PET-OMat-S (machine-learned potential) predicts that TiHfSi₄ [Amm2] (+2.4% axial strain in the [100] direction) has an energy relative to the unstrained structure of 5.442 meV/atom and a uniaxial tensile stress (negative in compression) of 4.623 GPa.
PET-OMat-S (machine-learned potential) gives Pt₆FeMn [P4/mmm] a lowest optical-branch frequency at the BZ center (negative for an imaginary mode) of 75.71 1/cm.
PBE+U gives Ga₁₀Co₃Eu₂ [P4/mbm] a length of lattice vector a of 8.713 Å and a unit cell dimension c of 6.754 Å.
DFT-PBEsol gives KMgScN2 [P-4m2] (+1.6% uniaxial strain along [001]) (remark: without LO-TO splitting) a top zone-centre optical mode of 503 1/cm.
DFT (LDA) gives SrSe (strontium selenide) [Fm-3m] a me* of 0.36 m_e.
r²SCAN+rVV10 gives MoW₃O₁₂ [P4] (-3% (001) biaxial strain) an average volume per atom of 12.8 Å^3/atom.
SCAN predicts that Sc2GaAlO6 [P-6m2] (-2.25% uniaxial strain along [1-100], other dimensions held) has a hole effective mass (harmonic mean over directions) of 1.194 m_e.
DFT-PBEsol predicts that GeAl2 [P-3m1] has a formation energy from the elements of 0.09 eV per atom.
Experiment gives unstrained BiO2 (P21/m) a volume of 23.80 Å³/atom (298 K, diffraction). PET-OMat-S (machine-learned potential) predicts that BiO₂ (bismuth dioxide) [P4₂/mnm] (+2.4% axial strain in the [001] direction) has an average volume per atom of 16.0 Å^3/atom.
rVV10 gives PbSiCTe [R3m] (at 3 GPa) an average volume per atom of 25.0 Å^3/atom.
In the lab, BP (F-43m) shows a band gap of 2.0 eV (adamantine, 300 K). GW (G0W0@PBE) gives c-boron phosphide a theoretical band gap Eg of 1.96 eV.
PET-MAD-S 1.6 (machine-learned potential) predicts that a sheet of In2SeS (+1.2% biaxial strain in its plane) has a lowest optical-branch frequency at the BZ center (negative for an imaginary mode) of 36.69 1/cm.